Computed values

Au (Im-3m), (110) surface, 4.6 Å film / WC (remark: doubtful: it includes the strain energy of another functional's geometry) / E_surf 1.03 J/m2 [experiment: Au (Fm-3m): mean surface energy = 1.4 J/m² (solid-vapor)]
SrZn2Sb2 (P-3m1), (11-20) surface, 4.6 Å film / DFT (PBE) / conduction band minimum below the vacuum level 3.05 eV
TiNbCN (R3m), (11-20) surface, 7.7 Å film / DFT (PBEsol) / workfunction 3.56 eV
dibarium nitride (11-20) (#166), 3.9 Å slab / DFT (r2SCAN) / workfunction 1.67 eV
RhPt (110) (#123), 11.6 Å slab / RPBE / D(E) averaged from about 0.2 eV below to about 0.2 eV above E_F 1.783 states/eV per atom
CoNi3Si2 (#26), As atom occupying a Si lattice site (next to 4 Co and 6 Ni), 1 of 8 replaced / DFT-LDA (remark: doubtful: it includes the strain energy of another functional's geometry) / energy of substitution 1.16 eV
CoPd (11-20) (#187), 6.6 Å slab / MACE-MPA-0 (machine-learned potential) / E_surf 1.62 J/m2
ordered Sn0.25Si0.75 (100) (#51), d_slab = 8.0 Å, hydrogen termination / DFT (PBE) / ionisation energy 4.54 eV
SbSe3 (#123) / DFT (r2SCAN) (remark: doubtful) / ⟨v_F⟩ 10.96 10⁵ m/s
TiTa2 (0001) (#164), 14.1 Å slab / DFT (PBEsol) / E_surf 2.96 J/m2
BaPbSSe (#160) / SevenNet-0 (machine-learned potential) / G_Hill 14.50 GPa / VRH-averaged elastic modulus E 38.85 GPa / C11 55.48 GPa / C12 34.11 GPa / C13 31.63 GPa / C33 57.32 GPa
PbCdTe2 (R-3m), neutral Pb-on-Te antisite, 28-atom cell / revTPSS / D(E) averaged from about 0.4 eV below to about 0.4 eV above E_F 0.251 states/eV per atom
wurtzite gallium antimonide (10-10), 11.2 Å slab / DFT-LDA / ionisation energy 4.59 eV [experiment: GaSb (F-43m): ionisation energy = 4.8 eV (photoemission threshold)]
magnesium orthosilicate (#164) / HSEsol / calculated width of the largest electronic gap close to E_F 6.484 eV / calculated HOMO-LUMO gap 6.484 eV [experiment: Mg2SiO4 (forsterite, Pnma): optical gap = 7.5 eV (single crystal, onset of absorption, possibly excitonic, band gap may be higher, optical transmission)]
magnesium telluride (#216), Bi atom occupying a Te lattice site, 1 of 16 replaced / DFT (PBE) / calculated width of the largest electronic gap close to E_F 1.686 eV / calculated HOMO-LUMO gap 0.000 eV [experiment: undoped MgTe (F-43m): band gap = 3.6 eV]
ordered AlP0.6As0.4 (11-20) (#160), 7.9 Å slab / HSEsol / conduction band minimum below the vacuum level 4.20 eV